DFT results

Compound, Symmetry, System, Method, Remark, net spin moment [μB per atom], experimental value
CrO2, -, "(001) film, with a thickness of about 7 Å", r2SCAN+rVV10, -, 0.67, -
MgCuCr4Se8, F-43m, -, DFT (PBE), -, 0.79, -
rhombohedral NiPt, R-3m, -, DFT (PBE), -, 0.49, "Ni0.5Pt0.5 (alloy, Fm-3m): saturation moment per atom 0.22 μB (average moment per atom)"
monoclinic Pd3Ni (001), C2/c, 8.8 Å slab, vdW-DF-cx, -, 0.42, -
L12 Fe3Ni (111), Pm-3m, 4.0 Å slab, DFT (PBEsol), -, 2.16, -
Fe2AsCl, P4mm, -, DFT (PBEsol), -, 1.16, -
monoclinic MnP2SnS6, C2, -, rev-vdW-DF2, -, 0.50, -
ZrIr3, -, "(111) film, about 9 Å thick, with Ru for the outermost Ir", DFT (PBEsol), -, 0.00, -
tetragonal CaCo2P2, I4/mmm, -, DFT (LDA), -, 0.22, -
Ni3Cl5Br, Cm, -, rev-vdW-DF2, -, 0.67, -
rhombohedral CrCl3, R-3, -, rev-vdW-DF2, -, 0.75, "saturation moment per atom 0.75 μB (rhombohedral low-temperature phase, in a saturating field, 2 K, magnetization)"
orthorhombic CoNi3B2 (110), Fmm2, 3.6 Å slab, WC, -, 0.25, -
L12 Fe3Pt, -, -, DFT (PBEsol), -, 2.02, "saturation moment per atom 2.24 μB (Cu3Au type, 0 K, ordered state)"
trigonal CoPtCu (11-20), P3m1, 4.0 Å slab, DFT (r2SCAN), -, 0.84, -
orthorhombic MgFeF4 (100), Cmmm, 10.0 Å slab, HSEsol, -, 0.67, -
cubic Mn3Ge (111), Pm-3m, 6.2 Å slab, WC, -, 1.38, -
tetragonal DyMn2Si2, I4/mmm, -, DFT (PBEsol), -, 1.64, "saturation moment per atom 1.31 μB (ThCr2Si2 type, powder, 4.2 K, at 20 kOe, Faraday method)"
hexagonal MnBi (11-20), P6_3/mmc, 6.5 Å slab, DFT (LDA), -, 1.85, -
orthorhombic LaMnSi2 (001), Cmcm, 8.0 Å slab, r2SCAN+rVV10, -, 0.73, -
fcc Co (111), -, 12.2 Å slab, WC, -, 1.67, -
CrBr2Cl, -, sheet, DFT (r2SCAN), -, 0.75, -
trigonal SnTaVS6, P312, "sheet, 2L", PBE+D3(BJ), -, 0.13, -
orthorhombic FeCoB, Fmmm, -, DFT (r2SCAN), -, 1.19, -
tetragonal EuSrO2 (110), P4/mmm, 7.7 Å slab, DFT (r2SCAN), -, 1.75, -
hexagonal RhCo (10-10), P6_3/mmc, 6.8 Å slab, DFT (PBEsol), -, 1.17, -
bcc Fe, Im-3m, "(111) surface, 14.6 Å film", revPBE, -, 2.24, -
mattagamite (CoTe2), -, "(010) surface plane, 6.3 Å slab", DFT (PBEsol), doubtful, 0.27, -
CrOBr, -, sheet, hybrid DFT (HSE06), -, 1.00, -
rhombohedral Ti2BiAlO6, R3, -, DFT (r2SCAN), -, 0.18, -
L12 AlFe3, Pm-3m, -, DFT (PBE), -, 1.69, AlFe3 (Fm-3m): saturation moment per atom 1.3 μB
orthorhombic MnFe2 (010), Cmmm, 4.0 Å slab, DFT (PBE), doubtful, 1.38, -
LiLaVO4, P4/nmm, "(100) surface, 5.7 Å film", DFT (PBE), -, 0.08, -